Calculated properties

Mg2VO4 (Fd-3m), As substituting for O, 1 in 16 by PBEsol -> lattice parameter a 8.484 angstrom, mean separation between the doped site and its nearest neighbour (NN) 2.101 angstrom, atomic volume change ΔΩ/Ω_0 5.654 %
In4Ga4Se7Te (Pm), Pb_In (site 1 of 4), 12.5% Pb-doped by r2SCAN+D3(BJ) -> calculated largest spacing between adjacent energy levels near the Fermi level 0.214 eV, calculated energy gap between occupied and unoccupied states 0.000 eV
Ca2Au2PSb(11-20) surface (P3m1), 6.7 Å thick by PBEsol -> CBM depth below vacuum 3.44 eV
SrPt4ZnSb (P-1), neutral Pt vacancy (4-fold site), 42-atom cell by PBEsol -> density of states N(E) averaged over approximately E_F ± 0.4 eV 0.315 states/eV per atom
Na5CuO2S (P4/mmm), Mn substituting for Cu, 1 in 4 by r²SCAN -> lattice parameter a 4.519 angstrom, cell length c 8.148 angstrom, avg. dopant–NN distance (2 neighbors) 1.828 angstrom, atomic volume change ΔΩ/Ω_0 0.834 %
SrIrGe3 (I4mm) by SevenNet-0 (machine-learned potential) -> E_f -0.54 eV atom⁻¹
Ag8InGa2 (Cm) by optB88-vdW -> density of states N(E) averaged over approximately E_F ± 0.4 eV 0.284 states/eV per atom
GeSi11 (R3) by LDA -> calculated largest spacing between adjacent energy levels near the Fermi level 0.349 eV, calculated energy gap between occupied and unoccupied states 0.349 eV
Ga2TeSe (P63mc) by GW (G₀W₀@r2SCAN) -> calculated min. direct gap 1.575 eV [experiment: GaTe0.5Se0.5 (alloy, monoclinic, C2/m): band gap 1.8 eV (nanostructure, photoluminescence)]
Rb2CaBr4(0 1 0) surface (C2/m), 10.8 Å thick by HLE17 -> VBM depth below vacuum 7.34 eV
PbCd3S4 (Pm), O_i⁰, 32-atom supercell, referenced to the pure elements by WC (remark: doubtful: it includes the strain energy of another functional's geometry) -> energy of formation 0.11 eV
MgPbS2 (C2/m), (100) surface, 22.5 Å film by WC -> CBM depth below vacuum 3.12 eV
AgHg2AlS4(1 0 0) surface (I-42m), 11.5 Å thick by HSE06 -> calculated min. direct gap 2.302 eV
Na3Ba3AsSb2 (P-62m) by PET-MAD-S 1.6 (machine-learned potential) -> mean atomic volume 33.9 A^3/atom
Ga3AsSb2 (Pmm2), As_i⁰, 24-atom supercell, referenced to the pure elements by PBEsol (remark: doubtful) -> energy of formation 1.96 eV
BaAg2SiSe2Te2(1 0 0) surface (C2), 7.3 Å thick by HSE06 -> specific surface energy 0.17 J m⁻²
MgTi2Co3 (P4/mmm) by rVV10 -> mean atomic volume 13.6 A^3/atom
Sn2PbGe2STe4 (P1) by PET-MAD-S 1.6 (machine-learned potential) -> bulk elastic modulus 23 GPa
BaPtPdAl2(1 1 0) surface (Cmme), 8.9 Å thick by r²SCAN -> density of states N(E) averaged over approximately E_F ± 0.2 eV 0.478 states/eV per atom
K5H3F2 (C2/m) by SevenNet-0+D3(BJ) (machine-learned potential) (remark: without LO-TO splitting) -> highest Γ-point phonon frequency 662 cm⁻¹
Ca2AgGaN (P21/m) by PET-MAD-S 1.6 (machine-learned potential) -> mean atomic volume 19.7 A^3/atom
SrFeCoSi2, slab model of the (100) surface, thickness: approx. 12 Å by PBEsol -> net magnetic moment μ 0.14 μB per atom
K2BaThS4 (P2/m), Cl_S (next to 2 Ba, 3 K and 1 Th), substitution level 1/16 by HSE06 (remark: doubtful: it includes the strain energy of another functional's geometry) -> ΔE_sub 0.39 eV
Ta5CN4 (P-6m2), P_N (site 2 of 2), substitution level 1/16 by HSE06 -> ΔE_sub 2.90 eV
Al2Cu(0 1 0) surface (P21/m), 5.6 Å thick by r²SCAN -> calculated energy gap 0.00 eV [experiment: bulk Al2Cu (Al2Cu type, I4/mcm): band gap 0 eV (a metal, no gap)]
La2Sb (I4/mmm) by PET-MAD-S 1.6 (machine-learned potential) -> mean atomic volume 32.8 A^3/atom [experiment: volume 32.32 Å³/atom (diffraction)]
TiTaWAl (P4mm) by PET-OMAD-S (machine-learned potential) -> bulk elastic modulus 165 GPa
ZrCu3 (P63/mmc) by EAM (force field) -> mean atomic volume 15.4 A^3/atom
FePd2Cu, slab model of the (100) surface, t_film ≈ 8 Å, surface ∥ parent {110}_tet, Ni replacing the outermost Cu by r²SCAN -> net magnetic moment μ 1.12 μB per atom
Ge2Si (Pmm2), V_Ge⁰ (site 5 of 8), 48-atom cell, Si-rich growth conditions by HSE06 (remark: doubtful: it includes the strain energy of another functional's geometry) -> energy of formation 3.69 eV
VAlO3(1 0 0) surface (P21/m), 9.8 Å thick by r2SCAN+D3(BJ) (remark: not the ground state) -> net magnetic moment μ 0.40 μB per atom
tetragonal BaTiO3 (P4mm), Sc substituting for Ti, 1 in 8 by r²SCAN -> ΔE_sub 1.41 eV